{"compound": "YScGaN3", "space_group": "No. 156", "method": "HSE06", "theoretical E_gap [eV]": 1.83}
{"compound": "PbZrO3", "space_group": "No. 62", "method": "HSE06@PBE", "theoretical E_gap [eV]": 3.80}
{"compound": "TiO", "space_group": "No. 221", "method": "r²SCAN", "theoretical E_gap [eV]": 0.00}
{"compound": "PdNiGe", "space_group": "No. 129", "method": "r²SCAN", "theoretical E_gap [eV]": 0.00}
{"compound": "CsYHgSe3", "space_group": "No. 63", "method": "PBEsol", "theoretical E_gap [eV]": 1.36, "lab value": "band gap = 2.54 eV (single crystal, (001) face, single-crystal optical absorption)"}
{"compound": "tetragonal LaOF", "space_group": "P4/nmm", "method": "PBE+D3", "theoretical E_gap [eV]": 4.68}
{"compound": "CoPd3Ge2Si2", "space_group": "No. 6", "method": "PBEsol", "theoretical E_gap [eV]": 0.00}
{"compound": "Ba2FeNbO6", "space_group": "No. 123", "system": "-3% biaxial strain in the (001) plane", "method": "revTPSS", "remark": "not the ground state", "theoretical E_gap [eV]": 0.00}